Simulation summary

| compound | space group | measured | method | result |
|---|---|---|---|---|
| Eu3Pt2 | R-3 | - | r²SCAN | volume 26.9 Å³ per atom |
| rhombohedral FeCrB2O6 | R-3, No. 148 | - | r²SCAN+rVV10 | volume 8.7 Å³ per atom |
| LiCo(CO3)2 | P-31c | - | r²SCAN | magnetic moment 0.00 μB per atom |
| hexagonal Al3CuNi2Lu3 | P-62m, No. 189 | - | r²SCAN | density 8.42 g/cm³; energy above competing phases 19 meV/atom; cohesive energy 4.68 eV/atom; states at Fermi level 0.60 per eV per atom |
| monoclinic MoCs2O4 | C2/m, No. 12 | - | HSE | magnetic moment 0.00 μB per atom |
| trigonal SbTeI | P3m1, No. 156 | SbTeI (C2/m): volume = 34.63 Å³/atom (diffraction) | r²SCAN+rVV10 | volume 36.4 Å³ per atom |
| tetragonal ordered Mg0.5Zn0.5Te | I-42d, No. 122 | - | r²SCAN with spin-orbit coupling | valley splitting of the valence edge in r2SCAN 0.000 meV |
| rhombohedral CoHg3O2F6 | R-3m, No. 166 | - | r²SCAN+rVV10 | magnetic moment 0.01 μB per atom |
| tetragonal HgTl2GeS4 | I-42m, No. 121 | - | DD-RSH-CAM with spin-orbit coupling | calculated band gap 1.51 eV |
| tetragonal Ga8CeK | P4/mmm, No. 123 | - | r²SCAN | formation energy -0.37 eV per atom |
| monoclinic BiLa4O4I | C2/m, No. 12 | - | r²SCAN+rVV10 | volume 22.8 Å³ per atom |
| hexagonal AcCe3Te2F8 | P-6m2, No. 187 | - | r²SCAN+U | volume 18.3 Å³ per atom |